Formula  Symmetry  Case  experimental value  Theory  Remark  Result
AlSb  -  (111) in-plane biaxial strain of +3%  -  PET-MAD-S 1.6+D3(BJ) (machine-learned potential)  -  energy relative to the unstrained cell 18.41 meV/atom; mean in-plane stress, positive in tension 3.236 GPa
ordered Sn₀.₃₇₅Ge₀.₆₂₅  #6  shear strain of +1.5% between the [100] and [010] directions  -  DFT-PBEsol  -  mean distance to the nearest neighbour 2.564 Å; shortest distance from Sn to its first shell of neighbours 2.604 Å; longest distance from Sn to its first shell of neighbours 2.771 Å
ordered SnReS₃.₅Se₀.₅  #156  -  -  PBE+D3(BJ)  -  formation energy -0.3 eV per atom
ordered Ge₀.₅Si₀.₅O₂  #46  keeping the SnSiO₄ lattice  -  revTPSS  -  theoretical smallest direct gap 3.029 eV
Cs₂Ge₃O₉Ti  #176  under biaxial strain of +1.5% in the (0001) plane, other dimensions fixed  -  DFT-PBE  -  hole mass (harmonic mean over directions) 3.310 m_e; energy relative to the unstrained cell 2.267 meV/atom; mean in-plane stress, positive in tension 1.723 GPa
Cd3ZnSe4  P3m1  -  -  DFT-PBE  -  volume 28 Å³ per atom
MoS₂  -  two-dimensional (2D) nanosheet, strained +1% along both in-plane axes  -  non-SCC DFTB+LJ (tight binding)  -  lowest optical phonon at the zone centre (negative if imaginary) 480.7 cm⁻¹
β-N₄Si₃  -  initial space group P63/m  formation enthalpy = -1.226 eV/atom (powder, 298.15 K, fluorine combustion calorimetry)  vdW-DF-cx  -  formation energy -1.3 eV per atom
Al₅As₄N  #160  -  -  DFT-PBEsol  -  volume 20 Å³ per atom
L10 FePd  -  -  -  DFT-PBEsol  -  formation energy 0.0 eV per atom
Ga2Al3As5  I-4m2  at 6 GPa  -  GFN1-xTB (tight binding)  -  volume 21 Å³ per atom
GeSn₂Te₃  #164  +1% [0001] uniaxial strain  -  DFT-PBE  -  volume 31 Å³ per atom
C₂SiZr  #186  -  -  DFT-PBEsol  -  density 4.508 g/cm³; mean distance to the nearest neighbour 1.951 Å; lattice constant a 3.354 Å; mean distance from the Zr site to its 4 nearest neighbours 2.135 Å
chalcopyrite AgGaS₂  -  -  band gap = 2.7 eV (chalcopyrite, 298 K)  PBE0@PBE  -  theoretical band gap 2.8 eV
Fe₂PdTi  #99  -  -  MACE-MPA-0 (machine-learned potential)  -  elastic constant C44 71.03 GPa; Poisson's ratio (Hill average) 0.348; longitudinal speed of sound in a polycrystal 5.187 km/s; transverse speed of sound in a polycrystal 2.505 km/s; elastic Debye temperature 350.2 K
ordered In₀.₇₅Al₀.₂₅Sb₀.₅As₀.₅  #160  -  -  DFT-PBE  -  formation energy -0.2 eV per atom
CO₂  #225  -  -  SevenNet-l3i5 (machine-learned potential)  -  formation energy 2.1 eV per atom
IrNi  #166  -  -  DFT-PBE  -  energy relative to the P4/mmm order -18.96 meV/atom
Th3Tl5  Cmcm  +0.5% biaxial strain in the (001) plane  -  DFT-PBEsol  -  volume 28 Å³ per atom
GeSi₃TaZr₃  #25  -  -  PET-MAD-S 1.6 (machine-learned potential)  -  formation energy -0.4 eV per atom
InN₂Y  #123  -  -  DFT-PBEsol  -  lowest optical phonon at the zone centre (negative if imaginary) 116.4 cm⁻¹
BaCaW2O8  I-4  at 5 GPa  -  DFT-r2SCAN  doubtful  mean electron effective mass 2.13 electron masses
AgCo₃CuIn  #156  -  -  DFT-PBEsol  -  density 9.805 g/cm³; mean distance to the nearest neighbour 2.517 Å; lattice constant a 4.183 Å; lattice constant c 5.175 Å; mean distance from the Co site to its first shell of neighbours 2.696 Å
VAg3  Pm-3m  -0.5% uniaxial strain along [111]  -  MACE-MPA-0 (machine-learned potential)  -  volume 18 Å³ per atom
HfNb2TiO8  Cmm2  +4.5% biaxial strain in the (010) plane  -  DFT-PBEsol  doubtful: the average over energy may be far from the value at the Fermi level itself, and can even change the other way  density of states within about 0.4 eV of the Fermi level 0.475 states/eV per atom
BiK₂Mg₂Sb  #99  -  -  PBE+D3(BJ)  -  mean electron effective mass 0.10 electron masses
double perovskite CuO₆Sr₂Te  -  -  -  DFT-PBEsol  -  theoretical band gap 0.3 eV
ordered Cd₀.₅Zn₀.₅Te  #160  -  -  PET-MAD-S 1.6 (machine-learned potential)  without LO-TO splitting  highest zone-center phonon frequency 175 cm⁻¹
Au₃CsSe₂  #164  under biaxial strain of -2.25% in the (10-10) plane, other dimensions fixed  -  HSE06@PBE  -  theoretical band gap 1.8 eV
FeMnNi₆  #123  -  -  DFT-PBEsol  -  density 8.966 g/cm³; mean distance to the nearest neighbour 2.461 Å; lattice constant a 3.499 Å; lattice constant c 7.003 Å; mean distance from the Fe site to its 12 nearest neighbours 2.462 Å
Pb2ZrTiO6  P4mm  -  PbZr0.5Ti0.5O3 (tetragonal perovskite, mainly c-axis oriented, slight rhombohedral content, P4mm): static permittivity = 250 (film, along c, 300 K, LCR meter)  DFT-PBEsol  doubtful  static dielectric constant 128
ordered Sn₀.₂₅Si₀.₇₅C  #38  uniaxial [100] strain of +1.6%, laterally clamped  -  GFN1-xTB (tight binding)  without LO-TO splitting  highest zone-center phonon frequency 802 cm⁻¹